Simulation summary

1. V₃BN₄ (P6₃mc): r2SCAN V/N 8.0 Å^3/atom
2. MnCoGa₂ (R-3m): r2SCAN V/N 13.9 Å^3/atom; vs lab value: MnCoGa2 (Fm-3m): volume 12.47 Å³/atom (diffraction)
3. SrHf₇O₁₅ (P-1): r2SCAN V/N 12.0 Å^3/atom
4. AlPO4 (C2): r²SCAN+rVV10 V/N 16.1 Å^3/atom; vs lab value: AlPO4 (P3121): volume 12.89 Å³/atom (diffraction)
5. Ru₂P₂Se (P2₁): r²SCAN+rVV10 V/N 15.2 Å^3/atom
6. cubic antiperovskite Mg₃SbN: r²SCAN+rVV10 V/N 16.3 Å^3/atom
7. Fe₂TiO₅ (C2): r²SCAN+U V/N 10.5 Å^3/atom; vs lab value: Fe2TiO5 (C2/c): volume 10.43 Å³/atom (diffraction)
8. CaPt₃P₂F₂ (C2/m): r2SCAN V/N 15.5 Å^3/atom
9. Ti₇Mo₃Te₁₆ (Cm): r2SCAN V/N 26.0 Å^3/atom
10. Sc₂O₃ (R-3c), non-spin-polarized: r2SCAN V/N 11.7 Å^3/atom; vs lab value: Sc2O3 (Ia-3): volume 11.89 Å³/atom (296 K, diffraction)
11. Cu₃IrO₅ (P-1): r2SCAN V/N 11.1 Å^3/atom
12. NbTeF₂ (P2/m): r²SCAN+rVV10 V/N 22.3 Å^3/atom
13. SrMgHf₂O₆ (P2₁/m), non-spin-polarized: r²SCAN+U V/N 13.0 Å^3/atom
14. ordered Mg₀.₅Zn₂.₅Ir (P4/mmm): r2SCAN V/N 13.9 Å^3/atom
15. InWO (P-3): r2SCAN V/N 16.9 Å^3/atom
16. ZrNbMoN5 (C2/m), no spin: r2SCAN V/N 12.9 Å^3/atom
17. Cu₂Se₃ (Cmc2₁): HSE06+D3 V/N 19.4 Å^3/atom
18. MoAu₃P₂ (Cm): r²SCAN+rVV10 V/N 16.1 Å^3/atom
19. ZnPdGa₂Te₅ (P2₁): r²SCAN+rVV10 V/N 29.6 Å^3/atom
20. LaMnSi₂ (Cmcm): r2SCAN V/N 19.6 Å^3/atom; vs lab value: volume 18.86 Å³/atom (293 K, diffraction)
21. LaMn2P2 (I4/mmm): r2SCAN V/N 18.5 Å^3/atom
22. Mn₂Fe₂OsF₁₅ (C2/c): r²SCAN+U V/N 13.1 Å^3/atom
23. Fe₂₃O₃₂ (Cm): r²SCAN+U V/N 10.9 Å^3/atom
24. ZrSnF₆ (Cmce), non-spin-polarized: r²SCAN+rVV10 V/N 13.8 Å^3/atom; vs lab value: ZrSnF6 (P2/c): volume 13.83 Å³/atom (295 K, diffraction)
25. CaMg4Te5 (I4/mmm): r²SCAN+rVV10 V/N 27.3 Å^3/atom
26. BaSr₅As₃ (C2/c): r2SCAN V/N 38.2 Å^3/atom
27. Pr₇Pt₃ (P6₃mc): r2SCAN V/N 29.7 Å^3/atom
28. Cr2NiIn (P4mm): r2SCAN V/N 14.7 Å^3/atom
29. Tl₄TiO₄ (P2₁/m): r2SCAN V/N 21.6 Å^3/atom
30. InRuO₃ (R32): r2SCAN V/N 11.6 Å^3/atom
31. Fe6CoPt2 (I4/mmm): r2SCAN V/N 12.7 Å^3/atom
32. CrNi₂Ga₂ (Pmma): r2SCAN V/N 13.5 Å^3/atom